DFT results

crystal	symmetry	system	theory	result	experiment
GaAlO3	R32	-	LDA	calculated direct gap E_g,dir 4.487 eV	GaAlO3 (alloy, R-3c): band gap = 6.45 eV (film, XPS energy-loss onset)
SnAuInLi	F-43m	-	r²SCAN	unit-cell parameter a 6.890 Å; calculated density 8.885 g/cc; mean nearest-neighbor separation 2.983 Å	-
GeSi3	P-4m2	(100) biaxial strain, ε_∥ = +3.6%, ε_⊥ = 0	PBEsol	lowest optical phonon frequency at Γ (imaginary shown as negative) 127.9 cm-1	-
NbAl2NaO6	P4mm	-	SevenNet-l3i5 (machine-learned potential)	average volume per atom 13.0 Å3/atom	-